First-principles data

We ran LAK on ZrHfC2 in R-3m, no. 166 and found that its calculated electronic band gap is 0.00 eV.
We ran PBE0@PBE on KAlGeO4 in P31c (on the lattice of KAlSiO4) and found that its calculated electronic band gap is 6.58 eV.
We ran LDA on InGaSSe in P3m1 (+2.4% biaxial strain in the (0001) plane) (remark: doubtful: the gap is so narrow that the bands may be crossed or inverted) and found that its calculated electronic band gap is 0.13 eV.
When a sheet of ZrNBr is calculated with PBE, the calculated electronic band gap is 1.82 eV.
When scandium aluminate in R32, no. 155 (uniaxial strain ε = +1% along [0001]) is calculated with vdW-DF, the calculated electronic band gap is 4.47 eV.
When SiGe in I-4m2 is calculated with r2SCAN, the calculated electronic band gap is 0.68 eV. In experiments on Si0.5Ge0.5 (alloy, amorphous), the optical gap is 1.43 eV (film, hydrogenated a-Si,Ge:H, about 50 at.% Ge, magnetron sputtered, Tauc plot).
We ran GFN1-xTB (tight binding) on AlB5N3P3 in Cm, no. 8 (-2.4% biaxial strain parallel to (001)) and found that its calculated electronic band gap is 0.38 eV.
When VTi2HfSi4 in Pmm2, no. 25 is calculated with PBEsol, the calculated electronic band gap is 0.00 eV.
When NbCuO3 in R-3, no. 148 is calculated with PBE, the calculated electronic band gap is 1.23 eV. In experiments on NbCuO3 (phase not stated), the band gap is 2.0 eV (approximate).
We ran r²SCAN+D3(BJ) on PtSnS2Se2 in Pm, no. 6 and found that its calculated electronic band gap is 0.95 eV.
When AlGa2P3 in Cc, no. 9 (uniaxial strain ε = +2.25% along [001]) is calculated with HSE06@PBE, the calculated electronic band gap is 2.17 eV.
We ran RPBE on Fe5Co4Ni in Cmmm (+0.8% biaxial strain in the (001) plane) and found that its calculated electronic band gap is 0.00 eV.
When InGa5P6 in Cm (+3% biaxial strain in the (001) plane) is calculated with PBE0@PBE, the calculated electronic band gap is 2.15 eV.
When In4Se3S in P3m1, no. 156 (-2% biaxial strain parallel to (0001)) is calculated with PBE+D3, the calculated electronic band gap is 0.78 eV.
We ran PBE+D3(BJ) on ScVAs3I3 in Pm (+1.2% biaxial strain in the (001) plane) and found that its calculated electronic band gap is 0.00 eV.
We ran SCAN on Fe4Se3Te in Pmm2, no. 25 and found that its calculated electronic band gap is 0.00 eV.
When Co3Pd in Cmmm, no. 65 is calculated with PBE, the calculated electronic band gap is 0.00 eV.
We ran r2SCAN on AgCo6W3Nb3 in Cm, no. 8 and found that its calculated electronic band gap is 0.00 eV.
When AlB5N6 in P-62m, no. 189 (at 0.5 GPa) is calculated with HSE06@PBE, the calculated electronic band gap is 5.22 eV.
We ran HSE06@PBE on Ca2HfZrO6 in P4/mmm and found that its calculated electronic band gap is 5.34 eV.
We ran LDA on Cu2AlGaO4 in P-3m1 and found that its calculated electronic band gap is 1.39 eV. Experiment gives CuAl0.5Ga0.5O2 (alloy, R-3m) a band gap of 2.84 eV (optical absorption).
We ran PBEsol on GeSi2N4 in Pm, no. 6 and found that its calculated electronic band gap is 3.63 eV.
When Ni4GeSi3 in R3, no. 146 (+3% biaxial strain in (10-10), no Poisson relaxation) is calculated with r²SCAN+rVV10, the calculated electronic band gap is 0.00 eV.
We ran GW (G0W0 from PBE) on ferroelectric orthorhombic zirconia (+2% biaxial strain parallel to (100)) and found that its calculated electronic band gap is 5.16 eV. As measured, unstrained ZrO2 (phase not stated) has a band gap of 5.8 eV (indirect).